DFT results

Task: estimate the r²SCAN+D3(BJ) result for L21 TiCu2Al.
Answer: volume per atom 13.1 Å^3/atom
As measured, it has a volume of 13.66 Å³/atom (diffraction).

Q: What does r²SCAN+SOC give for RhPt8Al2 (C2/m) (remark: doubtful: it includes the strain energy of another functional's geometry)?
A: The formation energy from the elements is -0.46 eV/atom.

Q: What does GGA-PBEsol give for InTaOBr4 (C2)?
A: The hole effective mass (harmonic mean over directions) is 0.464 m₀.

Q: What does r²SCAN give for Ga(Sn) (site 1 of 2) in Pd12CuSn3 (P4/mmm) (site fraction 1/6)?
A: The ΔE_sub is 0.20 eV.